DFT results

Within HSE, hexagonal HoIr3Cu2 (P6/mmm, hexagonal) (fixed HoCo3Cu2 cell) is found to have a mean density of states in a window of roughly ±0.2 eV centred on EF of 0.937 states/eV per atom, a spin polarisation of the electronic states near the Fermi level of -60.25 % and a largest on-site spin moment of 3.671 μB.

orthorhombic In2BPAs2 (Imm2, orthorhombic) was studied in SevenNet-l3i5 (machine-learned potential), where its polycrystalline shear modulus in the Voigt-Reuss-Hill approximation equals 19.72 GPa, its Hill-averaged Young's modulus equals 50.48 GPa, its ν (Hill average) equals 0.280, its empirically estimated Vickers hardness equals 2.978 GPa, its longitudinal sound velocity vl (polycrystalline) equals 3.514 km/s and its vt (polycrystal) equals 1.943 km/s.

Within PET-OMAD-S (machine-learned potential), orthorhombic PdAu4 (Immm, orthorhombic) is found to have a ΔEf of -0.06 eV per atom.

trigonal Ca6SO2Br6 (P-31m, trigonal) was studied in SevenNet-l3i5+D3(BJ) (machine-learned potential), where its atomic volume equals 24.6 Å^3/atom.

Within MACE-MPA-0 (machine-learned potential), CaBi2O6 (P-31m) (remark: without LO-TO splitting) is found to have a maximum zone-center phonon frequency (no LO-TO splitting) of 567 cm^-1.

monoclinic YCuGa (C2/m, monoclinic) was studied in GGA-PBEsol, where its ΔEf equals -0.54 eV per atom.

Within r²SCAN, rhombohedral Ba2SrCu3As3 (R32, rhombohedral) (ε_[11-20] = -0.5%, uniaxial) is found to have an atomic volume of 24.1 Å^3/atom.

rhombohedral CH6BF4N3 (R3m, rhombohedral) (external pressure of 1 GPa) was studied in HSE06+D3 (remark: without LO-TO splitting), where its maximum zone-center phonon frequency (no LO-TO splitting) equals 3676 cm^-1.

Within HSE, CuZn2P2O8 (P-1) (-3.6% biaxial strain in the (100) plane, other dimensions held) is found to have a largest on-site spin moment of 0.755 μB, a strain energy of 21.11 meV per atom and a mean biaxial stress (tension positive) of -8.618 GPa.

Within HSE, trigonal Mg2HgCdTe4 (P3m1, trigonal) is found to have an onset of the high-absorption region (α ≥ 10/μm) of 3.009 eV, an optical reflectivity at a wavelength of 589 nm of 20.97 %, an index of refraction at 589 nm of 2.661, a 589 nm extinction coefficient of 0.256, an index of refraction at 193 nm of 1.964 and a 193 nm extinction coefficient of 2.221.

Fe2PtNi9 (Cmmm) was studied in EAM (force field) (remark: without LO-TO splitting), where its maximum zone-center phonon frequency (no LO-TO splitting) equals 312 cm^-1.

orthorhombic Zr2BiSb3 (Fmm2, orthorhombic) was studied in HSE (remark: doubtful: it includes the strain energy of another functional's geometry), where its ΔEf equals -0.58 eV per atom.

Within GGA-PBEsol, CoAu2In (Pmmm) is found to have a ΔEf of 0.04 eV per atom.

Within PET-OMat-S (machine-learned potential), CsAsH4 (C2) (remark: doubtful: it relaxed to a cell whose proportions differ from the given one's by over 8%) is found to have a lowest zone-center optical phonon frequency (negative if imaginary) of -171.1 cm^-1.

Within GGA-PBEsol, orthorhombic Mg3MnO4 (Pmmm, orthorhombic) (biaxially strained by +1.6% in the (010) plane) is found to have a largest on-site spin moment of 4.327 μB, a magnetocrystalline anisotropy energy (positive for an easy axis) of 0.004 meV per atom, a K_MCA (> 0 for an easy axis) of 0.069 MJ/m³, a mL (most magnetic element) of -0.001 μB, a strain energy of 3.935 meV per atom and a mean biaxial stress (tension positive) of 4.174 GPa.

trigonal Sr3In3Ge2TaO14 (P321, trigonal) was studied in SevenNet-0+D3(BJ) (machine-learned potential), where its elastic tensor component C44 equals 20.32 GPa, its ν (Hill average) equals 0.394, its longitudinal sound velocity vl (polycrystalline) equals 4.560 km/s, its vt (polycrystal) equals 1.906 km/s and its Debye characteristic temperature from elastic data equals 259.6 K.

tetragonal CaCoNiSi2 (I-4m2, tetragonal) was studied in LDA (remark: without LO-TO splitting), where its maximum zone-center phonon frequency (no LO-TO splitting) equals 388 cm^-1.

triclinic CaNbVO6 (P-1, triclinic) (P-1 site ordering, fraction of unlike pairs = 67%) was studied in r²SCAN, where its ΔEf equals -3.00 eV per atom.

Measurements on unstrained Ni2In3 (P-3m1) find a volume of 17.65 Å³/atom (diffraction). Within r²SCAN, trigonal Ni2In3 (P-3m1, trigonal) (ε_[0001] = -2.4%, uniaxial) is found to have an atomic volume of 17.5 Å^3/atom.

tetragonal FeRh4Zn2Sn (P4/mmm, tetragonal) was studied in LDA, where its elastic tensor component C13 equals 181.8 GPa, its elastic tensor component C33 equals 313.5 GPa, its elastic tensor component C44 equals 118.8 GPa, its largest on-site spin moment equals 3.177 μB, its magnetocrystalline anisotropy energy (positive for an easy axis) equals -0.085 meV per atom and its K_MCA (> 0 for an easy axis) equals -1.014 MJ/m³.

Within GGA-PBEsol, Ba3SrTi4O10 (I4/mmm) is found to have a total magnetic moment per atom of 0.03 μ_B/atom.

rhombohedral In3Ga2AsSb4 (R3m, rhombohedral) ((0001) plane strained biaxially by +1%, remaining dimensions unchanged) was studied in WC, where its mean density of states in a window of roughly ±0.2 eV centred on EF equals 0.049 states/eV per atom, its strain energy equals 2.156 meV per atom and its mean biaxial stress (tension positive) equals 1.071 GPa.

tetragonal Cu5Zn2Ga (I4/mmm, tetragonal) (ε_[110] = +3.6%, uniaxial) was studied in v2-sregTM, where its mean density of states in a window of roughly ±0.2 eV centred on EF equals 0.271 states/eV per atom.

rhombohedral MgZn4Se2Te3 (R3m, rhombohedral) was studied in GGA-PBEsol, where its ΔEf equals -0.54 eV per atom.